DFT results

| Crystal | Symmetry | System | experimental value | Method | Remark | Result |
|---|---|---|---|---|---|---|
| TiPt₂S₂Se₄ | P3m1, no. 156 | at 4 GPa | - | BEEF-vdW | - | volume per atom 20.1 Å^3/atom |
| Ba-Sr-Mg-Bi compound Ba₂SrMg₂Bi₄ | C2/m, no. 12 | - | - | GGA-PBEsol | - | bulk modulus B 30 GPa |
| InGa4PSb4 | I-4 | - | - | r²SCAN | - | theoretical VBM–CBM gap 0.55 eV |
| Cs₂CdO₂ (cesium cadmium oxide) | I4/mmm, no. 139 | - | - | mBEEF | - | theoretical smallest direct gap 2.280 eV |
| ordered Mg₀.₂Zn₀.₈Se₀.₆Te₀.₄ | Cm, no. 8 | +1% biaxial strain in the (001) plane | - | HSE | - | theoretical VBM–CBM gap 2.20 eV |
| MgY₃C (magnesium yttrium carbide) | Pm-3m, no. 221 | - | - | vdW-DF-cx | without LO-TO splitting | top zone-centre optical mode 262 1/cm |
| Fe-Ir compound Fe₄Ir | I4/m, no. 87 | - | - | GAM | - | electronic DOS in a window of about ±0.2 eV centered on the Fermi energy 0.561 states/eV per atom; spin polarisation near the Fermi level -45.95 %; largest atomic spin magnetic moment 2.901 Bohr magnetons |
| Sr-Pd-Ag compound Sr₂Pd₂Ag | Immm, no. 71 | - | - | TM | - | theoretical VBM–CBM gap 0.00 eV |
| GeBiO2I | I4mm | - | - | DSH | - | theoretical smallest direct gap 3.546 eV; median photon energy hν for optical transitions 6.306 eV |
| epsilon-molybdic anhydride | - | +0.75% uniaxial strain along [001] | MoO3 (P21/m): a = 3.954, b = 3.687, c = 7.095 Å (on the paper's own axes); unstrained MoO3 (Pnma): density 4.7 g/cm³ (given as relative density) | r2SCAN+rVV10 | - | cell length a 3.903 angstrom; unit-cell edge length b 3.674 angstrom; cell length c 7.129 angstrom; theoretical density 4.811 g/cm3; average nearest-neighbor distance 1.755 angstrom; shortest bond length from O to its first coordination sphere 1.669 angstrom |
| HgTe | P3221 | +2.4% shear strain between [11-20] and [0001] | - | HSE | - | average nearest-neighbor distance 2.694 angstrom; shortest bond length from Hg to its first coordination sphere 2.688 angstrom; first-shell Hg bond distance (max.) 2.708 angstrom |
| Ti-Cu-Ag-Al compound Ti₄CuAgAl₆ | C2/m, no. 12 | - | - | SOGGA | - | volume per atom 15.3 Å^3/atom |
| germanium(IV) oxide (GeO₂) | Pna2₁, no. 33 | -0.5% uniaxial strain along [100] | unstrained GeO2 (rutile, P42/mnm): optical gap 5.35 eV (direct-allowed transition) | HSE | - | theoretical smallest direct gap 5.779 eV; E(ε) − E(0) 0.054 meV per atom; uniaxial stress (tension positive) -0.217 GPa |
| NbWSe₄ (niobium tungsten selenide) | Cm, no. 8 | - | - | rev-vdW-DF2 | - | theoretical VBM–CBM gap 0.00 eV |
| CmCo₂ | Fd-3m, no. 227 | - | - | r²SCAN | not the ground state | electronic DOS in a window of about ±0.2 eV centered on the Fermi energy 1.111 states/eV per atom; spin polarisation near the Fermi level -75.66 %; elastic stiffness c11 54.40 GPa; elastic stiffness c12 146.9 GPa; elastic stiffness c44 -41.94 GPa; largest atomic spin magnetic moment 6.473 Bohr magnetons |
| ordered Hf₀.₅Zr₀.₂₅Ti₀.₂₅O₂ | Cmmm, no. 65 | - | - | HSE | - | heat of formation -3.56 eV atom⁻¹ |